Computed values

r²SCAN gives AsGeLa₄Te₂ [P2/m] (-0.5% biaxial strain in the (010) plane) a volume per atom of 32 Å3/atom. TASK gives C₁₀H₁₀Br₂N₂Pd [C2/m] a computed direct gap Eg,dir of 2.564 eV. r²SCAN predicts that InRu₂Ti₂ [P4/mbm] has a mass density of 8.392 g/cm^3, an average nearest-neighbour interatomic distance of 2.660 Å, an a of 7.335 Å, a lattice parameter c of 3.036 Å and a mean bond length between the Ru site and its 11 nearest neighbours of 2.770 Å. LDA (VWN) predicts that MnMo₂ [I4/mmm] (on the lattice of Nb2Mn) has a net spin moment of 0.6 μB per atom. GGA-PBEsol gives HfMo₄Ta₃ [P4/mmm] a DOS within ~0.2 eV of EF of 0.911 states/eV per atom. r²SCAN+D3(BJ) predicts that CdK₂O₄Ti [I4̄] has a volume per atom of 17 Å3/atom. PET-OMat-S (machine-learned potential) gives BaCuTiH6 [F-43m] (-0.5% uniaxial strain along [111]) a strain energy per atom of 0.064 meV atom⁻¹ and a σ_uniaxial (tensile > 0) of -0.371 GPa. r²SCAN gives AgAu₄Sc₅ [P4/mmm] a volume per atom of 20 Å3/atom. HSE12s gives AsGa₅N₇Sb₃ [P3m1] (on the lattice of Ga5Al3N7As) a computed energy band gap of 0.0 eV. PBEsol+U gives LaSi₂ [I4₁/amd] (on the lattice of CmSi2) a DOS within ~0.2 eV of EF of 0.526 states/eV per atom. PET-OMat-S (machine-learned potential) predicts that Al₂PdPtSc₄ [Pmm2] has a VRH shear modulus G of 28.23 GPa, a Young's modulus (Voigt–Reuss–Hill average) of 76.30 GPa, a polycrystalline Poisson's ratio ν (Hill average) of 0.352, an isotropic aggregate VP of 4.668 km s⁻¹, a transverse wave speed cT in a polycrystalline solid of 2.233 km s⁻¹ and a ΘD (elastic) of 277.1 K. GGA-PBEsol predicts that Ba2WInO6 [Fm-3m] has a volume per atom of 14 Å3/atom. r²SCAN gives Cd₄Se₄SnTe [R3m] (+2.4% biaxial strain in the (0001) plane) a perpendicular strain ε⊥ along the (0001) normal of -2.206 %. r²SCAN predicts that Ge₂Pt₂Zn [P3̄m1] (at 2 GPa) has a relative volume change of -1.391 %. WC gives tetragonal RuTa (+1.5% uniaxial strain along [001]) a 589 nm reflectivity of 54.08 %, a real refractive index (589 nm) of 4.426, an extinction coefficient k at 589 nm of 3.018, a real refractive index (193 nm) of 1.192 and an extinction coefficient k at 193 nm of 3.131. PBEsol+DMFT gives CoFeIn [I4mm] a largest persistent d-electron local moment in the paramagnet of 2.184 μB and a maximum short-time (τ = 0) d-shell moment of 2.507 μB. GGA-PBEsol predicts that CdNa₂Se₄Sn [I4̄] has a mass density of 4.087 g/cm^3, an average nearest-neighbour interatomic distance of 2.639 Å, an a of 6.774 Å, a lattice parameter c of 10.50 Å and a mean bond length between the Cd site and its 4 nearest neighbours of 2.629 Å. HSE gives Ag3CuSe2 [R32] (-1.5% biaxial strain in the (11-20) plane) a computed energy band gap of 0.5 eV. GGA-PBEsol predicts that Ag₂Al₅Cu₂Rh [Cm] has a volume per atom of 15 Å3/atom. rVV10 predicts that C₂H₁₆B₉N [P2₁] has a directional harmonic mean hole mass ⟨1/mh*⟩⁻¹ of 3.235 m0. GGA-PBEsol predicts that Ti3Cu2In3 [P-62m] has a DOS within ~0.2 eV of EF of 0.909 states/eV per atom, a spin polarization around the Fermi energy of -8.42 % and a maximum local spin moment of 0.059 μB. GGA-PBEsol predicts that MgSc4Al5 [P4/mmm] (-1.5% biaxial strain in the (001) plane) has a volume per atom of 19 Å3/atom. GGA-PBEsol gives Al₄CoNiRu₂ [P4/mmm] (P4/mmm order with 100% unlike pairs) a DOS within ~0.4 eV of EF of 0.338 states/eV per atom. PET-OMat-S (machine-learned potential) predicts that NbRuTa₂Zr₂ [C2/m] has a VRH shear modulus G of 56.19 GPa, a Young's modulus (Voigt–Reuss–Hill average) of 151.1 GPa, a polycrystalline Poisson's ratio ν (Hill average) of 0.344, an isotropic aggregate VP of 4.749 km s⁻¹, a transverse wave speed cT in a polycrystalline solid of 2.314 km s⁻¹ and a ΘD (elastic) of 287.7 K. optB88-vdW predicts that FeNb₂S₅Te [Cm] (remark: doubtful: it includes the strain energy of another functional's geometry) has an E_f of -0.8 eV per atom. vdW-DF2 predicts that Al₂Ti₂W [P4/mbm] has a volume per atom of 17 Å3/atom. PBEsol+SOC predicts that α-Fe (+3% biaxial strain in the (110) plane, other dimensions held) has a DOS within ~0.2 eV of EF of 0.963 states/eV per atom, a maximum local spin moment of 2.210 μB and a maximum magnitude of the site-projected orbital moment of 0.049 μB. When unstrained Fe (Im-3m) is measured, the ordered moment is 2.2 μB (for Fe, neutron scattering). PET-OMat-S (machine-learned potential) gives Cd4STe3 [P3m1] an E_f of -0.5 eV per atom. GGA-PBEsol predicts that Ga2Al6N4Sb3As [Cm] has a DOS within ~0.4 eV of EF of 0.251 states/eV per atom. PBEsol+DMFT predicts that ReFeGe [P63/mmc] has a largest persistent d-electron local moment in the paramagnet of 0.936 μB, a maximum short-time (τ = 0) d-shell moment of 1.956 μB and a quasi-particle mass in units of the bare band mass of 1.721. PET-OMat-S (machine-learned potential) predicts that As₂ReTi [Pmc2₁] has an E_f of -0.4 eV per atom. rev-vdW-DF2 gives O₁₁Sc₂Si₄ [P1̄] (+1.6% uniaxial strain along [100]) (remark: doubtful) a directional harmonic mean hole mass ⟨1/mh*⟩⁻¹ of 6.125 m0.